Computed values

r2SCAN gives NaRa2O6Cl [Fm-3m] a static εr of 12.7.
PBEsol gives the barium gallium tantalum oxide Ba2GaTaO6 [Fm-3m] a static εr of 28.3.
LDA predicts that ordered Cs1.5Rb0.5S [P-4m2] (external pressure of 0.5 GPa) has a static εr of 6.6.
As measured, unstrained Ga2O3 (C2/m) has a static permittivity of 10.2. r2SCAN gives beta-Ga2O3 [C2/m] (+3% biaxial strain in the (010) plane) a static εr of 11.6.
In experiments on unstrained ZnP2 (P21/c), the static permittivity is 9.1 (along a). PBEsol gives alpha-ZnP2 [P43212] (-0.75% uniaxial strain along [001]) a static εr of 11.1.
PBEsol predicts that the scandium indium sulfide ScInS2 [P63/mmc] (remark: doubtful) has a static εr of 41.1.
PBEsol predicts that ZnCdC2N4 [R-3m] (1/1 SL) has a static εr of 15.8.
PBEsol predicts that Na2SnTeO6 [R3] (+2% axial strain along [0001] at fixed cross-section) has a static εr of 8.4.
r2SCAN gives CdScAsSe [R3m] a static εr of 11.3.
r2SCAN gives the calcium oxide CaO3 [Aea2] ((001) in-plane biaxial strain of +0.5%) a static εr of 8.9.
r2SCAN predicts that the beryllium cadmium zinc selenide Be2CdZnSe4 [Amm2] has a static εr of 9.1.
Experimentally, unstrained TeO2 (paratellurite, P41212) has a static permittivity of 23.44 (single crystal, 300 K). PBEsol predicts that paratellurite (TeO2) ((110) in-plane biaxial strain of -2%) has a static εr of 28.9.